ilmenite-type magnesium metastannate in R-3, #148 by SevenNet-0 (machine-learned potential) -> ΔH_f -2.12 eV atom⁻¹
HfAg3 in P4/nmm by PBEsol -> ΔH_f -0.03 eV atom⁻¹
Sc3Ru2Zn4 in C2/m, #12 by PBEsol -> ΔH_f -0.33 eV atom⁻¹
Ba2SnWS6 in Pmn21, #31 by SevenNet-l3i5 (machine-learned potential) (remark: doubtful: it relaxed to a cell whose proportions differ from the given one's by over 8%) -> ΔH_f -1.08 eV atom⁻¹
Rb5AgO2S in P4/mmm, #123 by r2SCAN -> ΔH_f -1.10 eV atom⁻¹
Pd7PbSb2 in Fmmm, #69 by PBEsol (remark: doubtful: it relaxed to a cell whose proportions differ from the given one's by over 8%) -> ΔH_f -0.35 eV atom⁻¹
LiSn2Cl5 in P1, #1 by r²SCAN-L (remark: doubtful: it includes the strain energy of another functional's geometry) -> ΔH_f -1.29 eV atom⁻¹
Ga5In2P4Sb3 in R3m by PBEsol -> ΔH_f -0.12 eV atom⁻¹
SrBiFeSnO6 in R3, #146 by r2SCAN (remark: not the ground state) -> ΔH_f -1.95 eV atom⁻¹
Fe6Co2PdNi in P4mm, #99 by rVV10 (remark: doubtful: it includes the strain energy of another functional's geometry) -> ΔH_f 0.03 eV atom⁻¹
δ-AuSn in P63/mmc by HSE06 -> ΔH_f -0.14 eV atom⁻¹ [experiment: formation enthalpy -30.5 kJ/mol (at 273 K, by metal solution calorimetry)]
Y2MoCo2 in Immm, #71 by BEEF-vdW -> ΔH_f -0.11 eV atom⁻¹
NaLi2AgI4 in Aem2, #39 by LDA (remark: doubtful: it includes the strain energy of another functional's geometry) -> ΔH_f -1.19 eV atom⁻¹
Co2InAg3Al4 in Amm2 by r²SCAN+rVV10 (remark: doubtful: it includes the strain energy of another functional's geometry) -> ΔH_f -0.21 eV atom⁻¹
Cs5LiSbAs in R3m, #160 by LAK (remark: doubtful: it includes the strain energy of another functional's geometry) -> ΔH_f -0.48 eV atom⁻¹
CoSn2 (cobalt distannide) in Fddd, #70 by PET-OMat-S (machine-learned potential) -> ΔH_f -0.06 eV atom⁻¹
MgAu5Zn2 in I4/mmm, #139 by PBEsol -> ΔH_f -0.32 eV atom⁻¹
Y2TiNb3Ge4 in C222 by r2SCAN -> ΔH_f -0.72 eV atom⁻¹
Cs2RuI6 in Fm-3m by PBEsol -> ΔH_f -0.94 eV atom⁻¹
Co5Pt6 in Immm by r2SCAN -> ΔH_f -0.06 eV atom⁻¹
Lu8AsP3Sb4 in I4/mmm, #139 by BEEF-vdW (remark: doubtful: it includes the strain energy of another functional's geometry) -> ΔH_f -1.11 eV atom⁻¹
Pd2Si3 in P63/mmc by PBEsol -> ΔH_f -0.38 eV atom⁻¹
Mg2SbP3 in Cmc21, #36 by PBEsol+D3(BJ) -> ΔH_f -0.09 eV atom⁻¹
CaPdSn in P21/c, #14 by HSE06 -> ΔH_f -0.84 eV atom⁻¹
HfSeTe in P21/m, #11 by rev-vdW-DF2 -> ΔH_f -1.07 eV atom⁻¹
NbMoCo in I4mm, #107 by RPA@r²SCAN (remark: doubtful: it includes the strain energy of another functional's geometry) -> ΔH_f 0.09 eV atom⁻¹
NaCd2InS4 in I-42m, #121 by r2SCAN -> ΔH_f -0.93 eV atom⁻¹
AlNb3 in Immm, #71 by RPA@r²SCAN -> ΔH_f -0.13 eV atom⁻¹ [experiment: AlNb3 (Pm-3n): formation enthalpy -77 kJ/mol (powder, 298 K, Knudsen effusion vapour pressure)]
Sn3Ge7C2 in Cm by r2SCAN -> ΔH_f 0.50 eV atom⁻¹
HgZnSi2O6 in P3m1 by PBEsol -> ΔH_f -1.50 eV atom⁻¹
La3Y2GaO9 in P3m1, #156 by PBEsol -> ΔH_f -3.14 eV atom⁻¹
Pb3Be3S2Se4 in Cm, #8 by rMS-RPBEl (remark: doubtful: it includes the strain energy of another functional's geometry) -> ΔH_f -0.47 eV atom⁻¹